Calculated properties

hexagonal TiTaAlC (P6̄m2, no. 187), B at the C position (BC), site fraction 1/8 by r2SCAN -> unit-cell parameter a 3.069 Å, cell length c 13.85 Å, avg. dopant–NN distance (6 neighbors) 2.173 Å, lattice volume change on a per-atom basis 0.809 %
cubic In₂O₃ by r2SCAN -> unit-cell parameter a 10.16 Å; vs experimental value: a = 10.117 Å (cubic bixbyite)
tetragonal CrPt₁₂Pd₃ (P4/mmm, no. 123) by r2SCAN -> unit-cell parameter a 3.916 Å, cell length c 15.72 Å
hexagonal La₆CoZn₂ (P6̄2m, no. 189) by r2SCAN -> unit-cell parameter a 8.787 Å, cell length c 3.815 Å
orthorhombic HfIr₆Ga₅ (Immm, no. 71) by r2SCAN -> unit-cell parameter a 4.165 Å, b lattice parameter 6.686 Å, cell length c 12.45 Å
Ti4TaN4 (I4/m) by r2SCAN -> unit-cell parameter a 6.682 Å, cell length c 4.284 Å, D_calc 7.440 g/cm3, avg. NN distance r_NN 2.081 Å, min. internuclear distance 2.074 Å
tetragonal WGe₂ (I4/mmm, no. 139), Mn at the Ge position (MnGe), site fraction 1/18 by PBEsol -> unit-cell parameter a 3.298 Å, cell length c 8.210 Å, avg. dopant–NN distance (10 neighbors) 2.688 Å, lattice volume change on a per-atom basis -0.227 %
B2 CoFe (Pm3̄m, no. 221), Mo at the Fe position (MoFe), site fraction 1/16 by PBEsol -> unit-cell parameter a 2.814 Å, avg. dopant–NN distance (8 neighbors) 2.480 Å, lattice volume change on a per-atom basis 1.288 %